Task: estimate the DFT-LDA result for ordered Mg<sub>0.5</sub>Zn<sub>0.5</sub>S<sub>0.25</sub>Te<sub>0.75</sub> (space group Pmm2) (+1% uniaxial strain along [100]).
Answer: atomic volume 27.5 Å³ per atom

Q: What does DFT-LDA give for Tl<sub>3</sub>H<sub>2</sub>Cl (space group Immm) (at 1.5 GPa)?
A: The atomic volume is 19.3 Å³ per atom.

Task: estimate the SCAN result for chalcopyrite MgSiAs<sub>2</sub> (space group I-42d).
Answer: atomic volume 23.3 Å³ per atom

Q: What does r2SCAN meta-GGA give for RbNaMgO<sub>2</sub> (space group C2/c) (at 15 GPa)?
A: The atomic volume is 13.3 Å³ per atom.

Task: estimate the rev-vdW-DF2+U result for ZnV<sub>2</sub>N<sub>4</sub> (space group Fd-3m).
Answer: atomic volume 10.1 Å³ per atom

Q: What does SCAN+rVV10 give for WTa<sub>3</sub>Se<sub>4</sub>Te<sub>4</sub> (space group P3m1)?
A: The atomic volume is 23.9 Å³ per atom.

Task: estimate the r2SCAN meta-GGA result for HgZn7S8 (space group P3m1).
Answer: atomic volume 20.3 Å³ per atom

Q: What does rSCAN give for Sc2SbTe (space group P4/mmm)?
A: The atomic volume is 25.5 Å³ per atom.

Q: What does HSE06 hybrid DFT give for Ag2SiSe3 (space group P21/c)?
A: The atomic volume is 24.9 Å³ per atom.

Task: estimate the DFT (PBEsol) result for La3Y3In3Mg2Al (space group Imm2).
Answer: atomic volume 27.2 Å³ per atom

Q: What does r2SCAN meta-GGA give for CoAgTe<sub>4</sub> (space group P2/m) (at 1 GPa)?
A: The atomic volume is 25.2 Å³ per atom.

Q: What does CAM-B3LYP+SOC give for ordered Al<sub>0.5</sub>In<sub>0.5</sub>As<sub>0.25</sub>Sb<sub>0.75</sub> (space group C2)?
A: The atomic volume is 30.1 Å³ per atom.

Q: What does DFT-LDA give for Al3PAs2 (space group I-4m2)?
A: The atomic volume is 21.6 Å³ per atom.

Q: What does HSE12s give for Ti<sub>6</sub>Al<sub>2</sub>N (space group P-3m1)?
A: The atomic volume is 14.9 Å³ per atom.

Task: estimate the r2SCAN meta-GGA result for La<sub>2</sub>Al<sub>3</sub>Si (space group Pmm2).
Answer: atomic volume 24.4 Å³ per atom

Task: estimate the PET-OMat-S (machine-learned potential) result for VTi<sub>2</sub>SiC<sub>4</sub> (space group P3m1) (-1% uniaxial strain along [11-20]).
Answer: atomic volume 12.1 Å³ per atom

Task: estimate the PBEsol+D3 result for K<sub>4</sub>AuHCl<sub>2</sub> (space group P2/m).
Answer: atomic volume 29.8 Å³ per atom

Task: estimate the DFT (PBEsol) result for AgAu5TaNbS8 (space group P-4m2).
Answer: atomic volume 25.3 Å³ per atom

Task: estimate the SevenNet-0 (machine-learned potential) result for NaYIn<sub>2</sub>I<sub>6</sub> (space group R3).
Answer: atomic volume 44.6 Å³ per atom

Task: estimate the PET-OMat-S (machine-learned potential) result for Cd<sub>5</sub>SnS<sub>4</sub>Te<sub>2</sub> (space group P3m1).
Answer: atomic volume 30.8 Å³ per atom

Task: estimate the DFT-LDA result for Pb<sub>4</sub>HgSe<sub>2</sub>Te<sub>3</sub> (space group R3m).
Answer: atomic volume 28.9 Å³ per atom

Q: What does r2SCAN meta-GGA give for ordered Al<sub>0.5</sub>In<sub>0.5</sub>GaS<sub>2</sub>Se (space group P1)?
A: The atomic volume is 24.1 Å³ per atom.

Task: estimate the vdW-DF2 result for Rb<sub>4</sub>KAgTe<sub>2</sub>H<sub>2</sub> (space group I4/mmm).
Answer: atomic volume 33.7 Å³ per atom

Task: estimate the r2SCAN meta-GGA result for Mn<sub>2</sub>CoAl (space group P4mm).
Answer: atomic volume 12.9 Å³ per atom

Q: What does DFT (PBEsol) give for L12 NbZn3 (space group Pm-3m)?
A: The atomic volume is 14.6 Å³ per atom.
As measured, it has a volume of 15.22 Å³/atom (diffraction).

Q: What does rVV10 give for ordered HfSe<sub>1.5</sub>S<sub>0.5</sub> (space group P-3m1)?
A: The atomic volume is 25.1 Å³ per atom.

Task: estimate the DFT (PBEsol) result for ordered AgCl<sub>0.75</sub>Br<sub>0.25</sub> (space group I-42m) (+1.5% uniaxial strain along [001]).
Answer: atomic volume 26.3 Å³ per atom

Q: What does AM05 give for RaO2 (space group C2/m)?
A: The atomic volume is 17.7 Å³ per atom.

Q: What does DFT (PBEsol) give for Ta<sub>2</sub>CoRh<sub>3</sub> (space group P-1)?
A: The atomic volume is 14.3 Å³ per atom.

Q: What does SCAN+rVV10 give for BaCdS<sub>2</sub>O<sub>8</sub> (space group R-3)?
A: The atomic volume is 13.2 Å³ per atom.

Q: What does SCAN+rVV10 give for ScIn<sub>3</sub>O<sub>6</sub> (space group P-6m2)?
A: The atomic volume is 13.1 Å³ per atom.

Q: What does r2SCAN+SOC give for La<sub>2</sub>ZnAgGe<sub>2</sub> (space group P-6m2)?
A: The atomic volume is 23.8 Å³ per atom.